Calculated properties

r²SCAN gives a two-dimensional (2D) nanosheet of MoSeTe (Pmn2_1) (N = 2 layers) (remark: doubtful) a valence band maximum below the vacuum level of 5.1 eV.
LDA gives a (11-20)-oriented Ca3S2Se surface (P-6m2) (6.0 Å thick) a valence band maximum below the vacuum level of 4.6 eV.
PBEsol predicts that a (001)-oriented ramsdellite manganese dioxide surface (4.6 Å thick) (remark: not the ground state) has a valence band maximum below the vacuum level of 6.5 eV.
revPBE predicts that the (100) surface of Sr2CN2Cl2 (C2/m) (9.5 Å film) has a valence band maximum below the vacuum level of 4.5 eV.
LDA predicts that a two-dimensional (2D) nanosheet of As2SSe2 (Cm) (1L) (remark: doubtful) has a valence band maximum below the vacuum level of 5.2 eV.
Measurements on AlN (P63mc) find an ionisation energy of 9.5 eV (air-exposed epitaxial film, unchanged after sputter and anneal, synchrotron ARUPS). PBEsol gives the (10-10) face of AlN (aluminum nitride) (13.5 Å thick) a valence band maximum below the vacuum level of 5.7 eV.
PBE+D3(BJ) gives a two-dimensional (2D) nanosheet of Bi5SbSeTe8 (Cm) (N = 2 layers) a valence band maximum below the vacuum level of 4.9 eV.
When CuInS2 (I-42d) is measured, the ionisation energy is 5.05 eV. PBEsol gives the (110) face of roquesite (copper indium sulfide) (7.8 Å thick) a valence band maximum below the vacuum level of 5.1 eV.
PBE gives the (110) surface of GeSiO4 (C2221) (15.2 Å film) a valence band maximum below the vacuum level of 8.2 eV.
r²SCAN gives the (11-20) face of cadmium zinc telluride (CdZnTe2) (P3m1) (8.8 Å thick) a valence band maximum below the vacuum level of 5.6 eV.
revPBE gives a sheet of Al5GaTe3Se3 (remark: doubtful) a valence band maximum below the vacuum level of 5.0 eV.
PBE0@PBE gives the (100) face of ZrO2 (zirconia) (P4_2/nmc) (9.1 Å thick) a valence band maximum below the vacuum level of 6.6 eV.
As measured, GeS (orthorhombic (GeS-type, Pnma)) has an ionisation energy of 5.7 eV (photoemission). rev-vdW-DF2 gives a two-dimensional (2D) nanosheet of orthorhombic germanium monosulfide (Pnma) (N = 2 layers) a valence band maximum below the vacuum level of 5.1 eV.
HSE06 predicts that a (100) slab of ZrTiO4 (zirconium titanate) (about 8 Å thick, with sulfur in place of the outermost oxygen) has a valence band maximum below the vacuum level of 8.2 eV.
PBE+D3 predicts that a two-dimensional (2D) nanosheet of BiSbTe3 (R3m) (1L) (remark: doubtful) has a valence band maximum below the vacuum level of 5.2 eV.
PBE gives a (11-20)-oriented Cd2S4SeZn3 surface (R3m) (8.0 Å thick) a valence band maximum below the vacuum level of 6.1 eV.
LDA predicts that the (010) face of gallium aluminum phosphide (GaAl2P3) (Imm2) (5.8 Å thick) has a valence band maximum below the vacuum level of 5.7 eV.
In experiments on SrF2 (Fm-3m), the ionisation energy is 10.96 eV (printed as work function, Fermi energy plus half the gap). PBE0@PBE gives the (001) surface of SrF2 (Pnma) (3.7 Å film) a valence band maximum below the vacuum level of 10.8 eV.
PBEsol gives a (101) slab of TiO2 (titanium dioxide) (about 10 Å thick, with selenium in place of the outermost oxygen) a valence band maximum below the vacuum level of 6.4 eV.
LDA predicts that a (11-20)-oriented GeSi surface (P-3m1) (5.9 Å layer with hydrogen surface passivation) has a valence band maximum below the vacuum level of 5.2 eV.
PBE+D3(BJ) gives a two-dimensional (2D) nanosheet of hafnium tin selenide (HfSn3Se8) (P2/m) (1L) a valence band maximum below the vacuum level of 5.8 eV.
PBEsol gives the (001) face of LaNbO4 (lanthanum niobate) (I4_1/a) (11.5 Å thick) a valence band maximum below the vacuum level of 6.9 eV.
PBE gives a (010)-oriented Al2AsGaP2 surface (Imm2) (5.9 Å thick) a valence band maximum below the vacuum level of 5.3 eV.
As measured, GaSe (P-6m2) has an ionisation energy of 5.4 eV (ultraviolet photoemission in ultrahigh vacuum). PBE+D3(BJ) predicts that a two-dimensional (2D) nanosheet of epsilon-gallium selenide (N = 3 layers) has a valence band maximum below the vacuum level of 5.3 eV.